DFT results

MnFe6Ge6 (Immm); r2SCAN; magnetic moment per atom: 1.31 Bohr magnetons per atom
Y2SSe2 (C2/m, No. 12); rSCAN; directional harmonic mean hole mass ⟨1/mh*⟩⁻¹: 0.503 m_0
In5GaP3Sb3 (P3m1, No. 156); optPBE-vdW; mean atomic volume: 30.6 A^3/atom
ordered Cu2Zn0.5Cd0.5O4 (F-43m, No. 216); LDA (remark: doubtful); ΔHf: -0.85 eV per atom
CZGeS (Ama2, No. 40), -1.5% isotropic strain within the (100) plane; PBEsol; mean atomic volume: 18.3 A^3/atom
ordered Cs0.5K0.5CaP (P4mm, No. 99); TPSS; strong-absorption onset (α = 10 μm⁻¹): 2.368 eV; R at 589 nm: 27.06 %; index of refraction at 589 nm: 3.163; absorption index k at 589 nm: 0.122; index of refraction at 193 nm: 1.163; absorption index k at 193 nm: 0.930
RuPt2CoGe2 (P-6m2, No. 187); RPA@r2SCAN (remark: doubtful: it includes the strain energy of another functional's geometry); ΔHf: -0.08 eV per atom
FePtZnCu (I-4m2, No. 119); PBEsol; magnetic moment per atom: 0.73 Bohr magnetons per atom
V2MoIr9 (P4/mmm, No. 123); PBEsol; ΔHf: -0.42 eV per atom
Hf3ZrC3N (Amm2); PBEsol; mean atomic volume: 12.2 A^3/atom
ordered NbReS0.5Te3.5 (P3m1, No. 156); HSE06; density of states within about 0.4 eV of the Fermi energy: 0.319 states/eV per atom; highest spin magnetic moment among all atomic sites: 0.963 μ_B
Sc5HfLi4 (P4/mmm, No. 123), in the Sc5HfCu4 lattice; PBEsol; compression modulus: 75 GPa
VPd7 (I4/mmm, No. 139), +3% isotropic strain within the (110) plane; PET-MAD-S 1.6 (machine-learned potential); mean atomic volume: 15.2 A^3/atom
scandium orthoniobate (P-4m2, No. 115); GW (G0W0@r2SCAN); calculated band gap: 3.07 eV [expt.: ScNbO4 (monoclinic wolframite-type, P2/c): band gap 4.8 eV (powder, UV-vis diffuse reflectance)]
Zr8V (I4/mmm), -3% biaxial strain in the (001) plane; r2SCAN; mean atomic volume: 21.9 A^3/atom
V4Zr (I4/m); SG4; calculated band gap: 0.00 eV
Mg2Ta2O7 (C2/m); AK13; calculated Eg (direct): 4.653 eV
ordered Cd0.2Mg0.8S0.4Se0.6 (Imm2, No. 44); PET-OMAD-S (machine-learned potential); compression modulus: 51 GPa
Pb3Mg2Se5 (R-3m), on the lattice of Pb3Cd2Se5; HSE06; calculated band gap: 0.97 eV
BeCdSi2As4 (I-4, No. 82); HSE06; mean atomic volume: 21.3 A^3/atom
manganese aluminium boride MAB phase, -1.2% isotropic strain within the (100) plane; HISS (remark: doubtful); E(ε) − E(0): 3.520 meV per atom; average of the two in-plane principal stresses (tension taken as positive): -4.547 GPa
Sr2MgO2I2 (C2/m, No. 12); HSE06; length of lattice vector a: 12.13 Å; cell parameter along the b axis: 4.143 Å; lattice parameter c: 8.301 Å; density: 4.554 g/cc; average nearest-neighbour interatomic distance: 2.424 Å; conventional unit-cell parameter β: 121.9 °
PbZnBiH (P3m1, No. 156); PET-OMat-S (machine-learned potential); min. optical phonon freq. at Γ (imag. as negative): -119.4 cm⁻¹
Ga4B3As7 (R3m, No. 160), +2% isotropic strain within the (0001) plane; HSE06; calculated band gap: 0.87 eV
stillwellite-type lead borophosphate, at p = 6 GPa; r2SCAN; calculated band gap: 5.33 eV
C5H4Br2OS2 (C2/c, No. 15), at p = 1 GPa; GLLB-SC; CBM effective mass: 1.55 m_0
AuGaSeTe (R3m, No. 160), in the TlGaSeTe lattice; rVV10; average nearest-neighbour interatomic distance: 2.589 Å; average nearest-neighbor distance at the 4-coordinate Au site: 2.594 Å
RhAgCu2 (Pmm2, No. 25); optB88-vdW (remark: doubtful: it includes the strain energy of another functional's geometry); ΔHf: 0.13 eV per atom
monoclinic gadolinium sesquioxide; PBEsol; mean atomic volume: 14.2 A^3/atom [expt.: Gd2O3 (Ia-3): volume 15.70 Å³/atom (diffraction)]
BaSiS3 (C2/m, No. 12); PBEsol; θD from elastic constants: 235.5 K
Ca2LaIr (Cmcm); r2SCAN+SOC; density of states within about 0.2 eV of the Fermi energy: 0.573 states/eV per atom
Ag2CeN2 (P-3m1), +2.4% biaxial strain in the (0001) plane, other dimensions held; PBEsol; density of states within about 0.2 eV of the Fermi energy: 0.157 states/eV per atom; E(ε) − E(0): 16.09 meV per atom; average of the two in-plane principal stresses (tension taken as positive): 7.341 GPa